Compound & Space group & Case & observed & Theory & Remark & Result \\
\hline
D022 NbAl$_3$ & - & +3.6% uniaxial strain along [001], other dimensions held & - & PBEsol & - & average nearest-neighbour interatomic distance 2.703 Å; shortest Nb–neighbor distance in the first coordination shell 2.703 Å; first-shell Nb bond distance (max.) 2.929 Å \\
Th2Pd & I4/mcm & on the lattice of Th2Cu & - & r2SCAN & - & average nearest-neighbour interatomic distance 3.016 Å; average nearest-neighbor distance at the 10-coordinate Pd site 3.048 Å \\
VO$_2$ & No. 139 & +1% uniaxial strain along [001] & - & PBEsol & - & mean strain normal to the load axis -0.495 % \\
Cd$_4$S$_2$SeTe & No. 8 & -1.5% uniaxial strain along [010] & - & SevenNet-0 (machine-learned potential) & - & V/N 29.4 Å³/atom \\
In3AlP3As & Amm2 & at 3 GPa & - & LDA & - & calculated bandgap energy 0.00 eV \\
HfTiNb2N4 & P2/m & +0.5% uniaxial strain along [001] & - & PBEsol & - & first-shell Ti bond distance (max.) 2.141 Å; mean strain normal to the load axis -0.149 % \\
T′-La2PdO4 & I4/mmm & - & - & LDA & doubtful: it includes the strain energy of another functional's geometry & formation energy -2.70 eV per atom \\
SnGe$_4$Si & No. 156 & - & - & PBE & - & V/N 25.9 Å³/atom \\
AlSbTe$_3$ & No. 160 & - & - & vdW-DF-C09 & - & V/N 29.2 Å³/atom \\
B1 BaS & - & - & smallest direct gap = 3.94 eV (NaCl type, single crystal, 2 K, direct gap at X point) & HSE06 & - & calculated minimum direct band gap 3.330 eV \\
ordered Ba$_{0.25}$Ca$_{0.75}$O & No. 12 & -2.25% biaxial strain in the (010) plane & - & PBEsol & - & length of lattice vector a 11.37 Å; b lattice parameter 3.540 Å; cell length c 6.046 Å; density 4.460 g/cm3; average nearest-neighbour interatomic distance 2.350 Å; shortest Ba–neighbor distance in the first coordination shell 2.571 Å \\
TiNbN$_2$ & No. 141 & - & - & PET-OMAD-S (machine-learned potential) & - & V/N 9.9 Å³/atom \\
Ni$_2$InSb & No. 51 & - & - & MACE-MPA-0 (machine-learned potential) & - & V/N 17.6 Å³/atom \\
W$_2$MoN$_3$ & No. 187 & +2% biaxial strain in the (0001) plane, other dimensions held & - & PBEsol & without LO-TO splitting & maximum zone-center phonon frequency (no LO-TO splitting) 468 1/cm \\
rock-salt TiC & - & - & volume = 10.13 Å³/atom (diffraction) & revPBE & - & V/N 10.3 Å³/atom \\
Tl$_6$SiGeF$_{14}$ & No. 65 & - & - & PBEsol & - & effective mass of electrons 0.48 m₀ \\
CsSb4F13 & I-4 & - & - & PBEsol & without LO-TO splitting & maximum zone-center phonon frequency (no LO-TO splitting) 557 1/cm \\
FeSi-type OsSi & No. 198 & - & - & MACE-MPA-0 (machine-learned potential) & without LO-TO splitting & maximum zone-center phonon frequency (no LO-TO splitting) 447 1/cm \\
V$_2$Se$_8$I & No. 97 & - & - & PBEsol & doubtful: it includes the strain energy of another functional's geometry & formation energy -0.46 eV per atom \\
willemite-II Si$_3$N$_4$ & - & +1% biaxial strain in the (111) plane, other dimensions held & unstrained Si3N4 (Fd-3m): band gap = 5.05 eV & HSE06@PBE & - & calculated minimum direct band gap 5.613 eV \\
Pb$_2$Cd$_3$S$_4$Se & No. 44 & +1.5% biaxial strain in the (001) plane & - & PBEsol & - & V/N 29.3 Å³/atom \\
α-WSi$_2$ & - & -2.25% uniaxial strain along [100], other dimensions held & - & WC & - & average DOS within approximately ±0.2 eV of the Fermi level 0.096 states/eV per atom; energy difference ΔE with respect to the unstrained lattice 9.757 meV atom⁻¹; uniaxial stress (tension positive) -10.40 GPa \\
TiN & - & - & - & LAK & - & average DOS within approximately ±0.2 eV of the Fermi level 0.425 states/eV per atom; average v$_F$ 7.100 10⁵ m/s \\
Ag$_2$Ni$_3$ & No. 166 & - & - & PBEsol & - & calculated bandgap energy 0.00 eV \\